Calculated properties

Task: estimate the hybrid DFT (HSE06) result for KCuS (P63/mmc).
Answer: V/N 22.0 Å^3/atom

Experimentally, In2ZnSe4 (I-4) has a volume of 26.60 Å³/atom (diffraction).
Task: estimate the rVV10 result for In2ZnSe4 (No. 160).
Answer: V/N 27.6 Å^3/atom

Task: estimate the SCAN+rVV10 result for In2TaTi3 (No. 123) (under 2.5 GPa pressure).
Answer: V/N 17.8 Å^3/atom

Q: What does DFT (r2SCAN) give for Hf2SrKO6 (No. 123)?
A: The V/N is 14.1 Å^3/atom.

Q: What does PET-OMat-S (machine-learned potential) give for Ni3Ba (No. 166) ([0001] axis strained uniaxially by -2%)?
A: The V/N is 19.3 Å^3/atom.

In the lab, AgCNS (Pnnm) shows a volume of 20.16 Å³/atom (diffraction).
Task: estimate the DFT-PBEsol result for AgCNS (No. 58).
Answer: V/N 19.8 Å^3/atom

Task: estimate the hybrid DFT (HSE06) result for ordered K0.5Rb0.5BiS2 (No. 5).
Answer: V/N 32.7 Å^3/atom

Q: What does MACE-MPA-0 (machine-learned potential) give for RuMnP4 (No. 10)?
A: The V/N is 14.0 Å^3/atom.

Q: What does DFT-PBEsol give for SnSrBaO4 (No. 63)?
A: The V/N is 15.5 Å^3/atom.

Task: estimate the HSE03 result for PdIn (No. 194).
Answer: V/N 20.4 Å^3/atom

Task: estimate the DFT (r2SCAN) result for AlZr2B6 (No. 166).
Answer: V/N 9.8 Å^3/atom

When Ta2O5 (Pmmm) at ambient pressure is measured, the volume is 12.73 Å³/atom (diffraction).
Task: estimate the optPBE-vdW result for Ta2O5 (No. 65) (under 3 GPa pressure).
Answer: V/N 14.0 Å^3/atom

Task: estimate the PET-MAD-S 1.6 (machine-learned potential) result for Pt3Ru (No. 47).
Answer: V/N 14.8 Å^3/atom

Task: estimate the SCAN result for RuMoVTi (No. 216).
Answer: V/N 14.3 Å^3/atom

Task: estimate the PET-OMAD-S+D3(BJ) (machine-learned potential) result for Lu2YF3Br6 (No. 12) ([001] axis strained uniaxially by -0.5%).
Answer: V/N 26.0 Å^3/atom

Task: estimate the hybrid DFT (HSE06) result for ordered Ga0.6Al0.4As0.2Sb0.8 (No. 160).
Answer: V/N 27.9 Å^3/atom

Task: estimate the DFT (r2SCAN) result for PbZnP2 (No. 122) ((001) biaxial strain, ε = +1%).
Answer: V/N 24.1 Å^3/atom

Q: What does SOGGA give for RhAgS2 (No. 166)?
A: The V/N is 18.5 Å^3/atom.

Task: estimate the DFT-PBEsol result for TiTaWC3 (No. 174).
Answer: V/N 10.7 Å^3/atom

Q: What does HISS give for ordered In0.5Al1.5NAs (No. 156)?
A: The V/N is 17.2 Å^3/atom.

Task: estimate the DFT (r2SCAN) result for Al4CuAg2Ir (No. 156) ([11-20] axis strained uniaxially by +0.8%).
Answer: V/N 15.7 Å^3/atom

In the lab, PbCa3O (Pm-3m) shows a volume of 22.77 Å³/atom (diffraction).
Q: What does MACE-MPA-0 (machine-learned potential) give for cubic antiperovskite PbCa3O?
A: The V/N is 23.6 Å^3/atom.

Task: estimate the DFT (r2SCAN) result for ordered ZnS0.5Se0.5 (No. 156) (under 4 GPa pressure).
Answer: V/N 20.1 Å^3/atom

Task: estimate the BEEF-vdW result for WPbS4 (No. 1).
Answer: V/N 24.6 Å^3/atom